Calculations on InAlO3 in #74 with SevenNet-0 (machine-learned potential) yield an E_f of -2.22 eV/atom. With MS2, we obtain for a sheet of CrCl3 an electron affinity of 4.25 eV. With PBE0@PBE, we obtain for In3B5N8 in Pmm2 a calculated min. direct gap of 2.225 eV. With PBEsol, we obtain for Ba2ScNbO6 in #38 (remark: doubtful) a reciprocal of the direction-averaged inverse hole effective mass of 1.630 m₀. Calculations on pyrite-type palladium diantimonide with LDA yield a D_calc of 8.802 g/cm³, an average distance from each atom to its closest neighbor of 2.655 Å, a lattice parameter a of 6.416 Å and a mean distance between the palladium site and the 6 closest atoms of 2.655 Å. Experimentally, PdSb2 (Pa-3) has a density of 8.625 g/cm³ (pyrite, 298 K) and a = 6.458 Å. With r2SCAN, we obtain for a freestanding sheet of hafnium trisulphide (HfS3) (on the lattice of TiS3) an electron affinity of 4.94 eV. Calculations on Cu3Au-type Pt3Zn (+3% uniaxial strain along [001], other dimensions held) with PBEsol yield a density of states within about 0.2 eV of the Fermi energy of 0.945 states/eV per atom, an elastic strain energy of 11.82 meV/atom and an applied uniaxial stress (σ > 0 for tension) of 8.602 GPa. With MACE-MPA-0+D3(BJ) (machine-learned potential), we obtain for Hg3S2Se in P3m1 (on the lattice of Cd3S2Se) (remark: without LO-TO splitting) a highest Γ-point phonon frequency of 273 cm^-1. Calculations on CuGaO2 in P3m1 with WC yield a magnetic moment of 0.00 μ_B/atom. Calculations on InAlN2 in #160 (at 6 GPa) with PBEsol yield a dilatation ΔV/V of -3.401 %. With optB88-vdW, we obtain for TiSi2O6 in #21 (-2.25% biaxial strain in the (100) plane) a reciprocal of the direction-averaged inverse hole effective mass of 2.006 m₀, an elastic strain energy of 7.723 meV/atom and an average in-plane normal stress (+ tensile, − compressive) of -3.281 GPa. Calculations on RbLiCuBr4 in #119 with PET-OMat-S (machine-learned potential) yield a cell volume per atom of 36.5 Å³ per atom.